Task: estimate the PBE result for Tl2Ba2CaCu2O8 [I4/mmm].
Answer: a 3.884 Å and length of lattice vector c 30.339 Å
Experiment gives it a = 3.855, c = 29.318 Å (O8+delta).

Q: What does LAK give for tetragonal BiOI [P4/nmm, tetragonal]?
A: The a is 4.067 Å and the length of lattice vector c is 9.677 Å.
Experiment gives it a = 3.984, c = 9.128 Å (tetragonal).

Q: What does vdW-DF-cx give for NaLuS2 [R-3m]?
A: The a is 3.864 Å and the length of lattice vector c is 19.848 Å.
As measured, it has a = 3.891 Å (X-ray diffraction).

Q: What does vdW-DF-cx give for RbY(TeO3)2 [Pnma, orthorhombic]?
A: The a is 13.504 Å, the lattice parameter b is 6.097 Å and the length of lattice vector c is 8.417 Å.
Experimentally, RbY(TeO3)2 (Pnma) has a = 13.728, b = 6.041, c = 8.632 Å (298 K, diffraction, on the paper's own axes).

Q: What does revPBE give for Sr2SnS3F2 [Pnma, orthorhombic]?
A: The a is 6.090 Å, the lattice parameter b is 19.303 Å and the length of lattice vector c is 6.142 Å.
In the lab, it shows a = 5.936, b = 18.842, c = 5.949 Å (diffraction, on the paper's own axes).

Q: What does rev-vdW-DF2 give for rutile GeO2?
A: The a is 4.448 Å and the length of lattice vector c is 2.899 Å.
In experiments on it, a = 4.394, c = 2.852 Å (rutile).

Task: estimate the PBE+D3 result for Cu3CdTi4O12 [Im-3, cubic].
Answer: a 7.403 Å
Experiment gives it a = 7.384 Å (ceramic).

Task: estimate the r²SCAN+D3 result for fcc Ca.
Answer: a 5.526 Å
Measurements on Ca (Fm-3m) find a = 5.56 Å (fcc, X-ray diffraction).

Task: estimate the vdW-DF3-opt2 result for FeBr2 [P-3m1, trigonal].
Answer: a 3.664 Å and length of lattice vector c 6.139 Å
In experiments on FeBr2 (P-3m1), a = 3.74 Å (CdI2 type).

Q: What does r²SCAN+D3 give for lorandite (TlAsS2)?
A: The a is 6.118 Å, the lattice parameter b is 11.374 Å, the length of lattice vector c is 12.360 Å and the β is 104.68 degrees.

Task: estimate the r2SCAN result for NaOsO3 [Pnma, orthorhombic].
Answer: a 5.378 Å, lattice parameter b 7.558 Å and length of lattice vector c 5.309 Å
Measurements on it find a = 5.383, b = 7.576, c = 5.324 Å (powder, X-ray diffraction at ambient conditions, on the paper's own axes).

Task: estimate the r²SCAN0 result for rocksalt LiBr [Fm-3m, cubic].
Answer: a 5.465 Å
When it is measured, a = 5.5 Å (rock-salt, powder X-ray diffraction).